BEEF-vdW gives LaCuO3 [R-3c, #167] a volume per atom of 12.1 Å^3/atom. Measurements on it find a volume of 11.54 Å³/atom (diffraction).
PBEsol predicts that K2HOBr [P21/m] has a volume per atom of 22.4 Å^3/atom.
PBEsol gives Al6AsSb5 [C2, #5] a volume per atom of 28.0 Å^3/atom.
r²SCAN predicts that Sc6Ru4Ir [Imm2] has a volume per atom of 17.7 Å^3/atom.
PBEsol+D3 predicts that Cs2InBr5 [P4/mmm, #123] has a volume per atom of 38.8 Å^3/atom.
PBEsol gives Ti3VPd8 [C2/m, #12] (remark: doubtful: it relaxed to a cell whose proportions differ from the given one's by over 8%) a volume per atom of 14.5 Å^3/atom.
r²SCAN gives ordered Zn0.75Hg0.25S0.25Se0.25Te0.5 [Fmm2, #42] a volume per atom of 26.3 Å^3/atom.
PBEsol gives Y4Cu4O4SeS3 [I4mm] a volume per atom of 14.9 Å^3/atom.